compound	symmetry	theory	remark	highest phonon wavenumber at q = 0 (without LO–TO splitting) [cm-1]	observed
zinc-blende GaSb	F-43m	HSE06	without LO-TO splitting	226	highest zone-centre phonon = 225.6 cm⁻¹ (zinc blende, Raman scattering)
cryolite-type potassium hexafluoroyttrate	P21/c	B3LYP	without LO-TO splitting	454	-